Calculated properties

Q: What does SevenNet-l3i5 (machine-learned potential) give for Al2TaNbO8 (Cm) (remark: without LO-TO splitting)?
A: The maximum zone-center phonon frequency (no LO-TO splitting) is 918 cm-1.

Q: What does GGA-PBEsol give for B2 AlPd (Pm-3m) (+1.6% uniaxial strain along [110]) (remark: without LO-TO splitting)?
A: The maximum zone-center phonon frequency (no LO-TO splitting) is 247 cm-1.

Q: What does r²SCAN give for wurtzite GaSb (P63mc) (remark: without LO-TO splitting)?
A: The maximum zone-center phonon frequency (no LO-TO splitting) is 227 cm-1.
In the lab, GaSb (F-43m) shows a highest zone-centre phonon of 226 cm⁻¹ (by Raman scattering, on a bulk sample).

Task: estimate the MACE-MPA-0 (machine-learned potential) result for NbZrO4 (P-4m2) (remark: without LO-TO splitting).
Answer: maximum zone-center phonon frequency (no LO-TO splitting) 566 cm-1

Task: estimate the LDA result for c-boron nitride (uniaxial strain ε = -1.5% along [111]) (remark: without LO-TO splitting).
Answer: maximum zone-center phonon frequency (no LO-TO splitting) 1122 cm-1
Experiment gives unstrained BN (zinc blende (cubic), F-43m) a highest zone-centre phonon of 1056 cm⁻¹ (Raman scattering).

Task: estimate the PET-OMat-S (machine-learned potential) result for nickel selenide (P42/mmc) (remark: without LO-TO splitting).
Answer: maximum zone-center phonon frequency (no LO-TO splitting) 304 cm-1

Q: What does GGA-PBE give for Ga3P2Sb (P3m1) (remark: without LO-TO splitting)?
A: The maximum zone-center phonon frequency (no LO-TO splitting) is 342 cm-1.
Experiment gives Ga3P2Sb (alloy, F-43m) a highest zone-centre phonon of 335 cm⁻¹ (film, Raman scattering).

Task: estimate the PET-MAD-S 1.6 (machine-learned potential) result for W3Ti2 (C2/m) (remark: without LO-TO splitting).
Answer: maximum zone-center phonon frequency (no LO-TO splitting) 260 cm-1

Task: estimate the GGA-PBE result for InGaPAs (R3m) ((0001) plane strained biaxially by +1%) (remark: without LO-TO splitting).
Answer: maximum zone-center phonon frequency (no LO-TO splitting) 321 cm-1

Task: estimate the PET-MAD-S 1.6 (machine-learned potential) result for a 2D sheet of germanium carbide (uniaxial Δa/a_0 = +1.6% at fixed transverse dimensions, with a the shortest lattice vector) (remark: without LO-TO splitting).
Answer: maximum zone-center phonon frequency (no LO-TO splitting) 821 cm-1

Q: What does PBE+SOC give for Cs2InYBr6 (Fm-3m) (remark: without LO-TO splitting)?
A: The maximum zone-center phonon frequency (no LO-TO splitting) is 174 cm-1.

Q: What does GGA-PBEsol give for ordered AlP0.5As0.5 (R3m) (remark: without LO-TO splitting)?
A: The maximum zone-center phonon frequency (no LO-TO splitting) is 422 cm-1.

Q: What does MACE-MPA-0 (machine-learned potential) give for Ta5MoC6 (Cmmm) (remark: without LO-TO splitting)?
A: The maximum zone-center phonon frequency (no LO-TO splitting) is 605 cm-1.

Task: estimate the GGA-PBEsol result for YScInN3 (Imm2) (remark: without LO-TO splitting).
Answer: maximum zone-center phonon frequency (no LO-TO splitting) 532 cm-1

Task: estimate the PET-OMAD-S (machine-learned potential) result for In3PAs2 (I-4m2) (remark: without LO-TO splitting).
Answer: maximum zone-center phonon frequency (no LO-TO splitting) 300 cm-1

Q: What does RPBE give for NaAuHg (P-6m2) (remark: without LO-TO splitting)?
A: The maximum zone-center phonon frequency (no LO-TO splitting) is 166 cm-1.

Task: estimate the GGA-PBEsol result for β-brass (CuZn) (Pm-3m) (remark: without LO-TO splitting).
Answer: maximum zone-center phonon frequency (no LO-TO splitting) 213 cm-1

Task: estimate the r²SCAN result for CsLaZr2O6 (Amm2) (remark: without LO-TO splitting).
Answer: maximum zone-center phonon frequency (no LO-TO splitting) 722 cm-1

Task: estimate the LDA result for Sn2PbSi (P21/m) (remark: without LO-TO splitting).
Answer: maximum zone-center phonon frequency (no LO-TO splitting) 337 cm-1

Task: estimate the MACE-MPA-0 (machine-learned potential) result for wurtzite SiGe (P63mc) (+1.2% biaxial strain in the (0001) plane) (remark: without LO-TO splitting).
Answer: maximum zone-center phonon frequency (no LO-TO splitting) 307 cm-1
Measurements on Si0.5Ge0.5 (diamond-type random alloy, Fd-3m) find a highest zone-centre phonon of 490 cm⁻¹ (film, 300 K, Raman scattering).

Q: What does LDA give for yttrium orthoaluminate (Imma) (remark: without LO-TO splitting)?
A: The maximum zone-center phonon frequency (no LO-TO splitting) is 776 cm-1.

Q: What does rVV10 give for PbHgTe2 (P3m1) (remark: without LO-TO splitting)?
A: The maximum zone-center phonon frequency (no LO-TO splitting) is 127 cm-1.

Task: estimate the PBE+D3(BJ) result for AlBP2 (P-6m2) (remark: without LO-TO splitting).
Answer: maximum zone-center phonon frequency (no LO-TO splitting) 728 cm-1

Task: estimate the rVV10 result for 2H graphite (carbon) ((0001) plane strained biaxially by +3%) (remark: without LO-TO splitting).
Answer: maximum zone-center phonon frequency (no LO-TO splitting) 1330 cm-1
Experiment gives unstrained C (hexagonal graphite, P63/mmc) a highest zone-centre phonon of 1588 cm⁻¹ (infrared spectroscopy).

Task: estimate the PET-OMat-S+D3(BJ) (machine-learned potential) result for In7As3PSb3 (P1) (remark: without LO-TO splitting).
Answer: maximum zone-center phonon frequency (no LO-TO splitting) 298 cm-1

Task: estimate the SevenNet-0 (machine-learned potential) result for Na2AgSbO4 (P-6m2) (remark: without LO-TO splitting).
Answer: maximum zone-center phonon frequency (no LO-TO splitting) 715 cm-1

Q: What does PET-MAD-S 1.6 (machine-learned potential) give for beta-tin nitride (P63/m) ((0001) plane strained biaxially by +3%) (remark: without LO-TO splitting)?
A: The maximum zone-center phonon frequency (no LO-TO splitting) is 717 cm-1.

Q: What does PBE+D3(BJ) give for HfTaSSe3 (P3m1) (remark: without LO-TO splitting)?
A: The maximum zone-center phonon frequency (no LO-TO splitting) is 336 cm-1.

Task: estimate the LDA result for ordered Sn0.25Si0.75 (Fmm2) (ε = +3% along [001], all other strain components zero) (remark: without LO-TO splitting).
Answer: maximum zone-center phonon frequency (no LO-TO splitting) 465 cm-1

Q: What does GFN1-xTB (tight binding) give for rock-salt InN (Fm-3m) (at 12 GPa) (remark: without LO-TO splitting)?
A: The maximum zone-center phonon frequency (no LO-TO splitting) is 299 cm-1.
As measured, InN (F-43m) has a highest zone-centre phonon of 457 cm⁻¹ (film, Raman scattering).

Q: What does GGA-PBE give for cubic GeTiO3 (remark: without LO-TO splitting)?
A: The maximum zone-center phonon frequency (no LO-TO splitting) is 540 cm-1.

Task: estimate the PET-OMat-S (machine-learned potential) result for thorium monosilicide (P63/mmc) (uniaxial strain ε = -1.5% along [0001]) (remark: without LO-TO splitting).
Answer: maximum zone-center phonon frequency (no LO-TO splitting) 248 cm-1